Simulation summary

Compound & Space group & Case & Theory & Remark & Result & experiment \\
\hline
Pb2HfSnO6 & Pmm2, #25 & - & DFT-HSE06 & - & calculated minimum direct energy gap 3.517 eV & - \\
TiRu3O8 & C2/m, #12 & under uniaxial strain of -1% in the [001] direction & DFT-PBE & - & density of electronic states g(E) within roughly 0.4 eV on either side of the Fermi level 0.719 states/eV per atom & - \\
Ge3C & C2/m, #12 & - & DFT-r2SCAN & - & min. optical phonon freq. at Γ (imag. as negative) 105.2 cm-1 & - \\
Pt6ZnSn & P4/mmm, #123 & under uniaxial strain of +2.4% in the [001] direction & DFT-PBE & - & mean atomic volume 16.0 Å³ per atom & - \\
AgCu5Sn2 & Pm, #6 & under uniaxial strain of +1.5% in the [100] direction & DFT (LDA) & - & density of electronic states g(E) within roughly 0.2 eV on either side of the Fermi level 0.263 states/eV per atom; energy difference ΔE with respect to the unstrained lattice 0.487 meV/atom; uniaxial tensile stress (negative in compression) 0.882 GPa & - \\
beta-brass (ZnCu) & Pm-3m & - & DFT-PBEsol & - & crystal density 8.670 g/cc; mean distance to the closest neighbouring atom 2.522 Å; a-axis lattice constant 2.912 Å; avg. NN distance at the Zn site (8 neighbors) 2.522 Å & density = 8.32 g/cm³ (zhanghengite, calculated from X-ray cell), a = 2.94 Å (β', B2, phase below 450 °C) \\
TiO2 & Pnma, #62 & - & DFT-PBE & without LO-TO splitting & highest-frequency Γ mode without LO–TO splitting 983 cm-1 & TiO2 (rutile, P42/mnm): highest zone-centre phonon = 826 cm⁻¹ (B2g, highest Raman-active mode) \\
SnGeO2 & - & sheet, -1.2% uniaxial strain along a shortest lattice vector & HSEsol & - & E_vac − E_CBM 2.32 eV & - \\
hcp Li & P63/mmc, #194 & under biaxial strain of +3.6% in the (11-20) plane & optB88-vdW & - & min. optical phonon freq. at Γ (imag. as negative) 109.3 cm-1 & - \\
α-cristobalite SiO2 & P41212 & +2.25% shear strain between [110] and [001] & DFT-PBE & - & min. optical phonon freq. at Γ (imag. as negative) 68.40 cm-1 & - \\
BeCl2 & Fm-3m, #225 & - & PBE+D3(BJ) & - & structural energy difference relative to the Ibam form 1054 meV/atom & - \\
Ti3Se2O4 & C2 & -1.5% biaxial strain in the (001) plane & DFT (LDA) & - & calculated minimum direct energy gap 1.320 eV & - \\
VZrTiS6 & - & two-dimensional crystal & DFT-PBE & - & mean distance to the closest neighbouring atom 2.421 Å; distance between the outermost atomic planes 2.883 Å; a-axis lattice constant 5.977 Å; avg. NN distance at the V site (6 neighbors) 2.401 Å & - \\
Mg3Co2Ga7 & C2/c, #15 & - & DFT-PBE & - & largest local magnetic moment (spin contribution) 0.000 μB & - \\
GaAlBN3 & P3m1, #156 & - & DFT-r2SCAN & - & mean atomic volume 9.3 Å³ per atom & - \\
IrO2 & - & two-dimensional crystal, +2% in-plane biaxial strain & r2SCAN+SOC & - & density of electronic states g(E) within roughly 0.2 eV on either side of the Fermi level 0.981 states/eV per atom; mean in-plane stress (σxx + σyy)/2 (negative in compression) 3.958 N/m & - \\
calcite-type VBO3 & - & - & CHGNet 0.3.0 (machine-learned potential) & without LO-TO splitting & highest-frequency Γ mode without LO–TO splitting 963 cm-1 & - \\
WN & P63/mmc, #194 & - & DFT-PBE & - & mean atomic volume 10.3 Å³ per atom & WN (P-6m2): volume = 10.23 Å³/atom (diffraction) \\
ordered Ge0.5Si0.5O2 & Cmmm, #65 & under uniaxial strain of +1% in the [010] direction & DFT-r2SCAN & doubtful: it includes the strain energy of another functional's geometry & energy difference ΔE with respect to the unstrained lattice 1.839 meV/atom & - \\
Cu3Fe & Fm-3m & on the lattice of Ni3Fe & AM05 & - & total magnetic moment per atom 0.67 μB per atom & - \\
VNb2CN2 & P-6m2 & on the lattice of TaNb2CN2 & DFT-PBEsol & - & density of electronic states g(E) within roughly 0.2 eV on either side of the Fermi level 0.469 states/eV per atom & - \\
ordered In0.75Ga0.25P & Cm, #8 & under uniaxial strain of +0.5% in the [001] direction & PET-MAD-S 1.6 (machine-learned potential) & - & mean atomic volume 24.3 Å³ per atom & - \\
ordered Sn0.5Ge0.5S2 & P2/m, #10 & - & PBE+D3(BJ) & - & E_f -0.42 eV atom⁻¹ & - \\
ordered Mg0.5Zn0.5 & Pmma, #51 & - & DFT-r2SCAN & without LO-TO splitting & highest-frequency Γ mode without LO–TO splitting 285 cm-1 & - \\
HfWN2 & P-6m2, #187 & [0001], [11-20] shear strain component = +2.25% & DFT (LDA) & - & density of electronic states g(E) within roughly 0.2 eV on either side of the Fermi level 0.350 states/eV per atom; average Fermi velocity 2.791 10⁵ m/s; energy difference ΔE with respect to the unstrained lattice 2.952 meV/atom; tangential stress 3.932 GPa & - \\
Sn2SiGe3 & Imm2, #44 & under biaxial strain of -0.5% in the (001) plane & DFT-PBEsol & - & density of electronic states g(E) within roughly 0.2 eV on either side of the Fermi level 0.058 states/eV per atom; energy difference ΔE with respect to the unstrained lattice 0.474 meV/atom; average in-plane normal stress (+ tensile, − compressive) -0.507 GPa & - \\
Al2PN & P-4m2, #115 & in the unit cell of Ga2PN & DFT-PBE & - & mean distance to the closest neighbouring atom 2.117 Å; avg. NN distance at the Al site (4 neighbors) 2.191 Å & - \\
In2TeSe & - & sheet & GLLB-SC & - & calculated energy band gap 2.08 eV & - \\
TiPd2Zn & Fm-3m & - & DFT-PBE & doubtful: it includes the strain energy of another functional's geometry & E_f -0.56 eV atom⁻¹ & - \\
HfSi3O8 & C2, #5 & - & DFT-PBEsol & doubtful & hole eff. mass (directional harmonic avg.) 3.400 m0 & - \\
Mg3Sb2 & Pn-3m, #224 & - & DFT-r2SCAN & - & crystal density 3.624 g/cc; mean distance to the closest neighbouring atom 2.866 Å; a-axis lattice constant 6.619 Å; avg. NN distance at the Mg site (4 neighbors) 2.866 Å & Mg3Sb2 (α, P-3m1): density = 4.088 g/cm³ \\
PbSnTe2 & P4/mmm, #123 & - & PET-OMat-S (machine-learned potential) & - & compression modulus 38 GPa & - \\